rVV10 predicts that C12H16Cl2AuN4O2 in P-1, triclinic (biaxially strained by -1.6% in the (001) plane) has a V/N of 9.8 Å3/atom.
DFT-PBEsol predicts that SrSnSe2 in Cm (remark: doubtful: the gap is so narrow that the bands may be inverted) has an effective mass of electrons of 0.13 m₀.
DFT-PBEsol predicts that orthorhombic Bi$_2$S$_3$ in Pccn, orthorhombic (+2.4% (001) biaxial strain) has a V/N of 28.3 Å3/atom. In experiments on unstrained Bi2S3 (Pnma), the volume is 24.91 Å³/atom (diffraction).
DFT (r2SCAN) gives tetragonal Bi$_2$Sc$_2$Rb$_2$S in I4/mmm, tetragonal a mass per unit volume of 5.049 g/cm^3, an average nearest-neighbor distance of 2.940 Å, a cell length a of 4.989 Å, a c-axis length of 18.79 Å and an average distance from the S site to its 4 nearest neighbors of 2.494 Å.
DFT-PBEsol predicts that NbCu7 in Fm-3m has a spin polarisation near the Fermi level of 26.04 %.
r²SCAN+D3(BJ) predicts that monoclinic Ga$_2$AuAgO$_4$ in C2, monoclinic has a mass per unit volume of 6.937 g/cm^3, an average nearest-neighbor distance of 1.916 Å, a cell length a of 6.910 Å, a length of lattice vector b of 7.065 Å, a c-axis length of 5.494 Å and a lattice angle β of the conventional cell of 114.9 °.
DFT-PBEsol gives Ca2AuO2Cl in R-3m (-2% biaxial strain in the (0001) plane) an effective mass of electrons of 0.53 m₀.
DFT (r2SCAN) predicts that orthorhombic CoTaSi in Cmcm, orthorhombic has a mass per unit volume of 11.33 g/cm^3, an average nearest-neighbor distance of 2.379 Å, a cell length a of 3.552 Å, a length of lattice vector b of 9.050 Å, a c-axis length of 4.889 Å and a minimum distance from Co to any other atom of 2.277 Å.
r²SCAN+D3(BJ) gives triclinic C$_9$H$_7$P$_3$ in P$\bar{1}$, triclinic an orientationally averaged effective hole mass (harmonic average) of 2.052 m₀.
HSE06+D3 gives monoclinic C$_{10}$H$_8$As$_3$O$_6$Nb in C2, monoclinic a theoretical E$_g$ of 2.78 eV.
SevenNet-l3i5 (machine-learned potential) gives cubic MgKCl$_3$ in Pm$\bar{3}$m, cubic a ΔH$_f$ of -1.93 eV per atom.
DFT (r2SCAN) predicts that tetragonal CdPbTe$_2$ in P4/mmm, tetragonal has a ΔH$_f$ of -0.09 eV per atom.
HISS gives tetragonal Sb$_2$InSn in P4/mmm, tetragonal (biaxially strained by -3% in the (001) plane, cell otherwise fixed) (remark: doubtful) a strain energy E$_s$ of 29.80 meV per atom.
AK13 predicts that tetragonal PtFeHf$_2$Sb$_2$ in I$\bar{4}$2d, tetragonal (-1.2% (001) biaxial strain) (remark: doubtful) has an effective mass of electrons of 2.19 m₀.
DFT-PBEsol gives orthorhombic CuMoO$_4$ in Cmmm, orthorhombic a N(E) within ~0.2 eV of E$_F$ of 0.330 states/eV per atom, a spin polarisation near the Fermi level of 0.38 % and a largest single-site spin moment (m$_{max}$) of 0.197 μB.
DFT (r2SCAN) predicts that monoclinic YLa$_7$O$_{12}$ in Pm, monoclinic (+0.8% (001) biaxial strain) has a theoretical direct gap E$_g$,dir of 3.170 eV.